Computed values

According to HSE06, a rhombohedral SrAu₆Ge(112̄0) slab in R3̄m (d_slab = 10.3 Å) (remark: doubtful: it includes the strain energy of another functional's geometry) has a surface energy of 0.74 J/m². According to r²SCAN, a Pt substitutional on Pd (PtPd) (next to 5 Mn and 9 Pd) in tetragonal Mn₂Pd₃ in I4/mmm (Pt doping level: 6.67%) (remark: not the ground state) has a net spin moment of the cell of 46.45 μB and a largest spin moment on one atom of 4.217 μB. At the LDA level, a tetragonal Ta₂NbGe₂(100) slab in P4/mbm (d_slab = 6.8 Å) (remark: doubtful: it includes the strain energy of another functional's geometry) shows a surface energy of 2.53 J/m². At the PET-OMat-S (machine-learned potential) level, NiAs-type ZrTe in P63/mmc shows a shear modulus (Hill average) of 60.82 GPa, a Young's modulus (Hill average) of 150.9 GPa, an elastic constant C11 of 145.8 GPa, an elastic constant C12 of 42.61 GPa, an elastic constant C13 of 87.11 GPa and an elastic constant C33 of 177.1 GPa. At the HSEsol level, tetragonal diiron boride shows a density of states within about 0.4 eV of the Fermi level of 0.309 states/eV per atom, a spin polarisation near the Fermi level of -22.77 % and a largest spin moment on one atom of 2.828 μB. Experimentally, Fe2B (I4/mcm) has an ordered moment of 1.9 μB (tetragonal CuAl2-type, for Fe). At the HSE06 level, orthorhombic BaMg in Pmma shows a density of states within about 0.4 eV of the Fermi level of 0.860 states/eV per atom, a shear modulus (Hill average) of 12.50 GPa, a Young's modulus (Hill average) of 29.72 GPa, an elastic constant C11 of 26.21 GPa, an elastic constant C12 of 10.77 GPa and an elastic constant C44 of 17.26 GPa. According to HSE06, monoclinic Cd₄MgS₃TeSe in Cm has an energy of mixing from Cd4MgS3Te2 and Cd4MgS3Se2 in the Cm structure of 6.372 meV/atom. At the PBEsol level, the (100) surface of YCo2P2 in P4/nmm (3.9 Å film) shows a surface energy of 1.64 J/m².